{"formula": "In3ScO6", "sg": "R-3", "case": "R-3 order with 12% unlike pairs", "xc": "MACE-MPA-0 (machine-learned potential)", "volume per atom [Å3/atom]": 13}
{"formula": "NbRuMo2", "sg": "Fm-3m, no. 225", "xc": "PET-OMat-S (machine-learned potential)", "volume per atom [Å3/atom]": 16}
{"formula": "Chevrel-phase BaMo6S8", "case": "-0.5% biaxial strain in the (0001) plane", "xc": "r²SCAN", "volume per atom [Å3/atom]": 20, "measured": "unstrained BaMo6S8 (R-3): volume = 19.54 Å³/atom (177 K, diffraction)"}
{"formula": "Sb2Se2Te", "sg": "R-3m, no. 166", "case": "+3% biaxial strain in the (0001) plane", "xc": "PBE+D3(BJ)", "volume per atom [Å3/atom]": 29, "measured": "unstrained Sb2Se2Te (R3m): volume = 28.79 Å³/atom (diffraction)"}